Simulation summary

PBEsol predicts that AlB2-type MgB2 (P6/mmm) (-2.4% biaxial strain in the (11-20) plane, other dimensions held) has a lowest optical phonon at the zone centre (negative if imaginary) of 364.4 cm⁻¹, an electron-phonon coupling constant λ of 0.549 and an electrons' mean free path at 300 K of 22.82 nm. In the lab, unstrained MgB2 (P6/mmm) shows an electron–phonon coupling constant of 0.89 (polycrystal, 87.7% dense, by McMillan's formula, McMillan formula with Tc = 39 K).

HSE06@PBE predicts that LiBGeO4 (I-4, #82) (at 1.5 GPa) has a calculated smallest direct gap of 6.970 eV.

PBEsol gives rock-salt LaSb a volume of 34 Å³/atom. When LaSb (Fm-3m) is measured, the volume is 34.17 Å³/atom (diffraction).

GLLB-SC predicts that ordered Sn0.5Si0.5O2 (I-4, #82) (-3.6% uniaxial strain along [001]) has a mean electron mass of 0.68 m_e.

PBEsol predicts that beta-PdCu has a mean Fermi velocity of 3.773 10⁵ m/s, a Drude plasma energy (mean over directions) of 5.995 eV and a resistivity times mean free path, ρλ (mean over directions) of 8.459 10⁻¹⁶ Ω m².

PBEsol predicts that TiRhAl2 (P4/mmm, #123) has a resistivity times mean free path, ρλ (mean over directions) of 9.878 10⁻¹⁶ Ω m², a resistivity times mean free path, ρλ (in the basal plane) of 8.587 10⁻¹⁶ Ω m², a resistivity times mean free path, ρλ (along c) of 14.13 10⁻¹⁶ Ω m², a Poisson's ratio (Hill average) of 0.307, a longitudinal speed of sound in a polycrystal of 6.536 km/s and a transverse speed of sound in a polycrystal of 3.446 km/s.

PBEsol predicts that B19 WIr (Pmma) has a bulk modulus of 367 GPa.

PET-OMat-S (machine-learned potential) gives HgZn2SSe2 (I-4m2) an elastic constant C44 of 34.19 GPa, a Poisson's ratio (Hill average) of 0.308, a longitudinal speed of sound in a polycrystal of 3.823 km/s, a transverse speed of sound in a polycrystal of 2.015 km/s and an elastic Debye temperature of 230.7 K.

LDA predicts that Sc6InSnC2 (Fm-3m, #225) has a density of states within about 0.4 eV of the Fermi level of 0.345 states/eV per atom and an energy of mixing from Sc3InC and Sc3SnC in the Pm-3m structure of -12.37 meV/atom.

PBEsol gives Sr3Ag (Pm-3m, #221) (remark: doubtful: the cell and its end members may not have kept one structure) an energy of mixing from Sr and Ag in the Fm-3m structure of 64.05 meV/atom.

r2SCAN0 gives alpha-B (R-3m) (-2% biaxial strain in the (0001) plane) a calculated smallest direct gap of 2.647 eV. Experiment gives B (amorphous) a smallest direct gap of 1.38 eV (film, from spectral dependence of imaginary permittivity, optical constants).

PET-OMat-S+D3(BJ) (machine-learned potential) predicts that Sr2AsI (R-3m) has a mean lattice thermal conductivity at 300 K of 2.014 W/(m K), a lattice thermal conductivity across the c axis at 300 K of 2.258 W/(m K), a lattice thermal conductivity along the c axis at 300 K of 1.525 W/(m K) and a mean lattice thermal conductivity at 300 K with a single isotope of each element of 2.016 W/(m K).

PBEsol predicts that AlBN2 (P-4m2, #115) has an elastic Debye temperature of 1193 K.

PBEsol predicts that LiBaF3 (Pm-3m) (+3% uniaxial strain along [001]) has a volume of 13 Å³/atom.

PET-OMAD-S (machine-learned potential) predicts that L10 PdAu (P4/mmm, #123) has a volume of 16 Å³/atom.

PBE predicts that famatinite Cu3SbS4 (I-42m) (at 8 GPa) has a calculated band gap of 0.0 eV. In the lab, Cu3SbS4 (famatinite, I-42m) at ambient pressure shows a band gap of 0.74 eV (298 K).

PET-OMAD-S (machine-learned potential) predicts that ZrRuSb (F-43m, #216) has a volume of 20 Å³/atom.

r2SCAN predicts that TiSiC2 (P-4m2, #115) has a calculated smallest direct gap of 0.557 eV.

WC gives Heusler ScPt2Sn a density of states within about 0.2 eV of the Fermi level of 0.519 states/eV per atom and a mean Fermi velocity of 6.444 10⁵ m/s.

MACE-MPA-0 (machine-learned potential) predicts that GaBAsSb (R3m, #160) (remark: without LO-TO splitting) has a top optical phonon of 396 cm-1.

PBEsol gives TaTiRh6 (Fm-3m, #225) a bulk modulus of 278 GPa.

PBEsol predicts that Na2HgO2 (I4/mmm, #139) (-3% biaxial strain in the (001) plane) (remark: doubtful) has a hole mass (harmonic mean over directions) of 1.820 m_e.

PBEsol gives Cs4H3F (Pm-3m, #221) a mean electronic relative permittivity of 3.130, a long-wavelength refractive index (mean over directions) of 1.769 and a birefringence (extraordinary less ordinary index) of 0.000.

PBEsol predicts that RuCuAl2 (P4/mmm, #123) (remark: without LO-TO splitting) has a top optical phonon of 413 cm-1.

PBEsol predicts that B2PSb (P-4m2, #115) (at 2 GPa) has a lowest optical phonon at the zone centre (negative if imaginary) of 199.5 cm⁻¹, a mean lattice thermal conductivity at 300 K of 204.9 W/(m K), a lattice thermal conductivity across the c axis at 300 K of 233.8 W/(m K), a lattice thermal conductivity along the c axis at 300 K of 147.1 W/(m K) and a mean lattice thermal conductivity at 300 K with a single isotope of each element of 269.4 W/(m K).

PBEsol gives zinc-blende CdTe (F-43m) a lattice constant a of 6.492 Å, a density of 5.826 g/cm³, a mean distance to the nearest neighbour of 2.811 Å, a shortest distance from Cd to its first shell of neighbours of 2.811 Å and a longest distance from Cd to its first shell of neighbours of 2.811 Å. As measured, it has a = 6.477 Å (cubic) and a density of 5.8 g/cm³ (approximate, rounded value).

PET-MAD-S 1.6 (machine-learned potential) predicts that LiGa2Ge (Fm-3m, #225) (remark: doubtful: the cell is unstable against strain in DFT) has an elastic constant C11 of 29.17 GPa, an elastic constant C12 of 52.59 GPa and an elastic constant C44 of 11.70 GPa.

PBEsol predicts that RbO3Br (R3m, #160) (-1% biaxial strain in the (0001) plane) has a lowest optical phonon at the zone centre (negative if imaginary) of 75.98 cm⁻¹.

PBE predicts that B2 IrAl (remark: without LO-TO splitting) has a top optical phonon of 292 cm-1.

PBEsol+SOC predicts that NbWRhAl (P4mm, #99) has a density of states within about 0.2 eV of the Fermi level of 0.759 states/eV per atom and a mean Fermi velocity of 2.822 10⁵ m/s.

SCAN predicts that orthorhombic FeSe2 has a calculated smallest direct gap of 1.641 eV.

LDA predicts that 2H-CuInO2 (P6_3/mmc, #194) has a calculated smallest direct gap of 0.886 eV.